First-principles data

kagome FeGe
functional: r2SCAN
spin magnetic moment μ_S on the iron atom: 2.35 μB
experiment: ordered moment 1.7 μB (hexagonal, for Fe, neutron diffraction)

bcc Fe (space group Im-3m, no. 229)
functional: BEEF-vdW
spin magnetic moment μ_S on the iron atom: 2.39 μB
experiment: ordered moment 2.2 μB (for Fe, polarized neutron diffraction)

monoclinic FePS3 (space group C2/m, no. 12)
functional: vdW-DF3-opt2
spin magnetic moment μ_S on the iron atom: 0.00 μB
experiment: ordered moment 4.52 μB (monoclinic layered, single crystal, for Fe, 2 K, single-crystal neutron diffraction)

ferberite (FeWO4) (space group P2/c, no. 13)
functional: rVV10
spin magnetic moment μ_S on the iron atom: 3.27 μB
experiment: ordered moment 4.75 μB (for Fe, at 30 K, by neutron diffraction, on a powder)

orthorhombic LaFeO3
functional: vdW-DF-cx
spin magnetic moment μ_S on the iron atom: 2.46 μB
experiment: ordered moment 3.9 μB (orthorhombic perovskite, for Fe)

ilmenite FeTiO3 (space group R-3, no. 148)
functional: revPBE+D3
spin magnetic moment μ_S on the iron atom: 3.37 μB
experiment: ordered moment 4 μB (ilmenite, for Fe)

β-NaFeO2
functional: r2SCAN+rVV10
spin magnetic moment μ_S on the iron atom: 3.52 μB
experiment: ordered moment 4.2 μB (β, for Fe, 290 K)

Fe2BP3O12 (space group P63/m)
functional: vdW-DF2
spin magnetic moment μ_S on the iron atom: 3.76 μB

orthorhombic LuFeO3 (space group Pnma)
functional: revPBE
spin magnetic moment μ_S on the iron atom: 3.58 μB
experiment: LuFeO3 (P63cm): ordered moment 2.84 μB (for Fe, at 6 K, by neutron diffraction, on a bulk sol-gel sample)

cubic Ca3Fe2Si3O12 (space group Ia-3d, no. 230)
functional: optB86b-vdW
spin magnetic moment μ_S on the iron atom: 3.84 μB

LiFePO4 (space group Pnma)
functional: RPBE
spin magnetic moment μ_S on the iron atom: 3.35 μB
experiment: ordered moment 3.8 μB (olivine, for Fe, neutron diffraction)

srebrodolskite (Ca2Fe2O5)
functional: PBE
spin magnetic moment μ_S on the iron atom: 3.49 μB
experiment: ordered moment 4.5 μB (for Fe, 4.2 K)